Benchmark for Eu2In (Pnma)

### Volume
| source | value | notes |
|---|---|---|
| experiment | 35.63 Å³/atom | diffraction |
| GGA-PBE | 33.71 Å³/atom | calculated |
| r2SCAN meta-GGA | 33.81 Å³/atom | calculated |

### Net moment
| source | value | notes |
|---|---|---|
| experiment | 4.8 μB/atom | a lower bound, at 5 K, by magnetisation in high fields, on a polycrystal |
| r2SCAN meta-GGA | 0 μB/atom | calculated |
| GGA-PBE | 0 μB/atom | calculated |